Simulation summary

When a $\mathrm{S_{N}}$ center in cubic germanium(IV) nitride (Ge$_{3}$N$_{4}$) (I$\bar{4}$3d, cubic) (on 1 of 16 sublattice sites) is calculated with PBEsol, the lattice constant a is 6.927 Å, the mean distance from the doped site to its 3 nearest neighbours is 2.246 Å and the change in volume per atom is 5.342 %.

When the (010) face of orthorhombic WCrGe$_{2}$Si$_{2}$ (Amm2, orthorhombic) (9.1-Å-thick slab) is calculated with r2SCAN (remark: doubtful), the density of states within about 0.2 eV of the Fermi level is 0.669 states/eV per atom.

When trigonal TiSiC$_{2}$ (P3m1, trigonal) is calculated with HSE06, the calculated smallest direct gap is 1.690 eV.

When B2 CoFe (Pm$\bar{3}$m, cubic) is calculated with PBE, the formation energy is -0.07 eV per atom.

We ran LDA on the (110) face of chalcopyrite MgSnAs$_{2}$ (4.3-Å-thick slab) (remark: doubtful: it includes the strain energy of another functional's geometry) and found that its surface energy is 0.62 J/m².

We ran PBEsol on the (010) face of orthorhombic hafnium zirconium carbide (Hf$_{2}$ZrC$_{3}$) (Immm, orthorhombic) (9.3-Å-thick slab) and found that its work function is 4.07 eV.

When a neutral $\mathrm{V_{S}}$ center (next to 1 Be) in trigonal Cd$_{2}$Be$_{2}$S$_{3}$Te (P3m1, trigonal) (supercell size: 32 atoms) is calculated with AM05, the calculated gap between filled and empty levels is 0.000 eV.

Measurements on InP (F-43m) find a volume of 25.27 Å³/atom (diffraction). We ran PBE on wurtzite indium(III) phosphide and found that its volume is 26.4 Å³ per atom.

When a neutral $\mathrm{V_{Si}}$ center (4-fold site) in tetragonal zirconium copper silicide (ZrCuSi$_{2}$) (P4/nmm, tetragonal) (32 atoms per supercell, pure elements as reference) is calculated with PET-OMAD-S (machine-learned potential), the formation energy is 2.17 eV.

We ran PW91 on a $\mathrm{Au_{Zn}}$ center in tetragonal zinc gallium oxide (ZnGa$_{2}$O$_{4}$) (I4$_{1}$/amd, tetragonal) (on 1 of 4 sublattice sites) (remark: doubtful: it includes the strain energy of another functional's geometry) and found that its substitution energy is 5.26 eV.

We ran PBE+U on a neutral $\mathrm{Zn_{Al}}$ center in rhombohedral zinc gallium aluminum oxide (Zn$_{2}$GaAl$_{3}$O$_{8}$) (R$\bar{3}$m, rhombohedral) (supercell size: 28 atoms) and found that its calculated widest gap near the Fermi level is 3.107 eV and its calculated gap between filled and empty levels is 0.000 eV.

When a $\mathrm{N_{O}}$ center in tetragonal lanthanum orthovanadate (x_N = 12.5%) is calculated with PBEsol, the net spin moment of the cell is 1 μB and the largest spin moment on one atom is 0.502 μB.

When a $\mathrm{Ge_{Ga}}$ center (next to 1 Ga and 3 S) in trigonal GaAlSeS (P3m1, trigonal) (on 1 of 8 sublattice sites) is calculated with LDA (remark: doubtful: the moment doesn't fit the electron count, so bands are partly filled on this k-mesh), the calculated widest gap near the Fermi level is 0.223 eV and the calculated gap between filled and empty levels is 0.000 eV.

When a neutral $\mathrm{Zr_{Hf}}$ center in tetragonal hafnium zirconium nitride (HfZrN$_{2}$) (P4/mmm, tetragonal) (32-atom simulation cell, -0.8% equibiaxial strain parallel to (001)) is calculated with SCAN, the density of states within about 0.4 eV of the Fermi level is 0.286 states/eV per atom.

When the (10$\bar{1}$0) face of L11 PtCu (R$\bar{3}$m, rhombohedral) (6.3-Å-thick slab) is calculated with PW91 (remark: doubtful: it includes the strain energy of another functional's geometry), the surface energy is 1.73 J/m².

When the (110) face of half-Heusler hafnium nickel stannide (F$\bar{4}$3m, cubic) (4.3-Å-thick slab) is calculated with PBE, the electron affinity is 3.81 eV.

When a neutral Pt-on-Te antisite in PtTe2 (P-3m1) (27-atom cell) is calculated with r2SCAN, the density of states within about 0.4 eV of the Fermi level is 0.310 states/eV per atom.

We ran PBE+D3(BJ) on a two-dimensional crystal of trigonal magnesium tetrahydroaluminate (MgAl$_{2}$H$_{8}$) (P$\bar{3}$m1, trigonal) (2 layers thick) and found that its cleavage energy is 0.38 J/m².

Experiment gives CdSe (phase not stated) an ionisation energy of 6.62 eV (single crystal, (110) face, 1x1 surface). We ran HSE06@PBE on the (110) face of zinc-blende cadmium(II) selenide (F$\bar{4}$3m, cubic) (8.8-Å-thick slab) and found that its ionization potential is 6.29 eV.

We ran PBE on trigonal InSc$_{5}$N$_{5}$Sb (P3m1, trigonal) (remark: doubtful) and found that its density of states within about 0.4 eV of the Fermi level is 0.192 states/eV per atom.

When a $\mathrm{Mo_{Ta}}$ center in hexagonal tantalum niobium nitride (TaNb$_{3}$N$_{4}$) (P$\bar{6}$m2, hexagonal) (on 1 of 4 sublattice sites) is calculated with LDA (remark: doubtful: it includes the strain energy of another functional's geometry), the substitution energy is 1.23 eV.

We ran SevenNet-0 (machine-learned potential) on a neutral $\mathrm{V_{P}}$ center in rhombohedral In$_{4}$PAs$_{2}$Sb (R3m, rhombohedral) (32 atoms per supercell, pure elements as reference) and found that its formation energy is 1.20 eV.

When the (010) face of monoclinic hafnium zirconate (HfZrO$_{4}$) (Pc, monoclinic) (5.1-Å-thick slab) is calculated with PBE, the electron affinity is 3.83 eV.

When the (10$\bar{1}$0) face of epsilon-tantalum mononitride (P$\bar{6}$2m, hexagonal) (6.0-Å-thick slab) is calculated with PBE, the surface energy is 3.28 J/m².